DFT results

We ran HSEsol on La15CuO24 (space group I4/m) and found that its volume is 16.4 Å³/atom.
We ran r2SCAN meta-GGA on ZrMnAl (space group Imma) and found that its volume is 17.4 Å³/atom.
We ran r2SCAN meta-GGA on TlIn5Hf2(BO3)8 (space group R-3) and found that its volume is 11.3 Å³/atom.
When tetragonal Sn9CuIrK4 (space group I4mm) is calculated with r2SCAN+rVV10, the volume is 33.9 Å³/atom.
When cubic RbCsTe (space group F-43m) is calculated with r2SCAN+rVV10, the volume is 54.6 Å³/atom.
We ran r2SCAN meta-GGA on hexagonal ZnTm6Sb2 (space group P-62m) and found that its volume is 26.2 Å³/atom.
When tetragonal GaBeCdCuTe4 (space group I-4) is calculated with r2SCAN meta-GGA, the volume is 27.8 Å³/atom.
When monoclinic Sc21RbSe30 (space group C2/m) is calculated with r2SCAN meta-GGA, the volume is 26.0 Å³/atom.
When triclinic Ti3GaO8 (space group P-1) is calculated with r2SCAN+U, the volume is 10.3 Å³/atom.
We ran r2SCAN meta-GGA on orthorhombic W10V2N13 (space group Pmm2) and found that its volume is 11.0 Å³/atom.
We ran r2SCAN meta-GGA on orthorhombic Be2ZnO3 (space group Cmc21) and found that its volume is 8.2 Å³/atom.
We ran r2SCAN meta-GGA on triclinic Fe7Gd8O24 (space group P-1) and found that its volume is 11.6 Å³/atom.
As measured, CuGeO3 (Pmma) has a volume of 11.98 Å³/atom (diffraction). We ran r2SCAN+rVV10 on orthorhombic CuGeO3 and found that its volume is 11.7 Å³/atom.
When rhombohedral Pd4Rh3Ti6GeAs6 (space group R3) is calculated with r2SCAN meta-GGA, the volume is 17.7 Å³/atom.
We ran r2SCAN meta-GGA on monoclinic MoIrPt14S16 (space group Cm) and found that its volume is 17.3 Å³/atom.
When trigonal Zr14C10O2N3 (space group P-3m1) is calculated with r2SCAN meta-GGA, the volume is 12.7 Å³/atom.
In experiments on BiSr2 (I4/mmm), the volume is 36.98 Å³/atom (diffraction). We ran r2SCAN meta-GGA on tetragonal BiSr2 (space group I4/mmm) and found that its volume is 39.5 Å³/atom.
We ran r2SCANh on triclinic Zn8Cu16Ge7SiS32 (space group P1) (without spin polarization) and found that its volume is 18.5 Å³/atom.
When orthorhombic Ba2C20F3 (space group Pmmm) is calculated with r2SCAN meta-GGA, the volume is 13.0 Å³/atom.
When tetragonal Al2BeC2 (space group I-42d) is calculated with r2SCAN meta-GGA, the volume is 10.0 Å³/atom.
When Sc5SiN5 (space group P4/mmm) is calculated with r2SCAN meta-GGA, the volume is 11.6 Å³/atom.
When hexagonal Mo6Ti9N14 (space group P63/mcm) is calculated with r2SCAN meta-GGA, the volume is 10.0 Å³/atom.
When tetragonal TiMg7O9 (space group I4/mcm) is calculated with HSE06 hybrid DFT, the volume is 9.8 Å³/atom.
When monoclinic Al4GeO8 (space group C2/m) is calculated with HSE06 hybrid DFT, the volume is 9.9 Å³/atom.